First-principles data

Calculations on SSeSn2 (space group P4/mmm) (at the lattice parameters of Cd2SSe) with PBEsol (remark: without LO-TO splitting) yield a highest Γ-point phonon frequency of 196 1/cm.

In experiments on unstrained AsS3Tl3 (R3m), the volume is 26.41 Å³/atom (diffraction). Calculations on AsS3Tl3 (space group R3m) (+1% (11-20) biaxial strain) with PBEsol yield a volume per atom of 26.0 Å3/atom.

With LAK, we obtain for Co2Mn (space group P-3m1) (remark: doubtful: it includes the strain energy of another functional's geometry) a formation energy per atom of 0.90 eV per atom.

With PBE, we obtain for BCr6Ni2Ru4 (space group Fd-3m) a formation energy per atom of 0.24 eV per atom.

Calculations on Cs4SnS4 (space group P-43m) with PBE yield a volume per atom of 40.2 Å3/atom.

As measured, unstrained TiS (P63/mmc) has a volume of 15.18 Å³/atom (diffraction). Calculations on titanium monosulfide (space group P63/mmc) (ε_[0001] = +1%, uniaxial) with LDA yield a volume per atom of 14.0 Å3/atom.

Calculations on Al5Ta (space group R-3c) (ε_[0001] = +0.75%, uniaxial) with LDA yield a calculated bandgap of 0.00 eV.

Calculations on IrCo2RuSi4 (space group Pm) with MACE-MPA-0 (machine-learned potential) yield a volume per atom of 12.9 Å3/atom.

With PBEsol, we obtain for Ge6Si5Sn (space group P3m1) (-3% (0001) biaxial strain) a volume per atom of 21.3 Å3/atom.

Calculations on NaSrP (space group P-62m) (-0.5% biaxial strain in the (0001) plane) with PET-MAD-S 1.6 (machine-learned potential) yield a lowest optical phonon frequency at Γ (imaginary shown as negative) of 90.53 1/cm.

Calculations on Dy2Fe2PtSi5 (space group Ibam) with PBE yield a formation energy per atom of -0.74 eV per atom.

With HSE06@PBE, we obtain for an isolated sheet of Al5InSe3Te3 (isotropic in-plane strain of +4%) (remark: doubtful) an E_vac − E_VBM of 5.63 eV.

Calculations on Ge5N8Sn (space group R-3m) (-1.6% (11-20) biaxial strain) with PBEsol yield a strain energy E_s of 8.975 meV per atom and a ⟨σ_∥⟩ (tension positive) of -8.452 GPa.

Experimentally, unstrained PdSb2 (Pa-3) has a band gap of 0 eV (a metal, no gap). With r²SCAN, we obtain for palladium diantimonide (space group C2/c) (under biaxial strain of -3.6% in the (001) plane, other dimensions fixed) a calculated bandgap of 0.40 eV.

With r²SCAN+D3(BJ), we obtain for CdI2-type hafnium diselenide (remark: without LO-TO splitting) a highest Γ-point phonon frequency of 223 1/cm.

Calculations on Cr2LaO6Y (space group R3) (ε_[0001] = -1%, uniaxial) with PBE yield a unit-cell parameter a of 5.528 Å, a c lattice constant of 12.97 Å, a density of 6.206 g/cm3, an average nearest-neighbor distance ⟨d_NN⟩ of 2.044 Å, a shortest Cr nearest-neighbour distance of 1.966 Å and a first-shell Cr bond distance (max.) of 1.995 Å.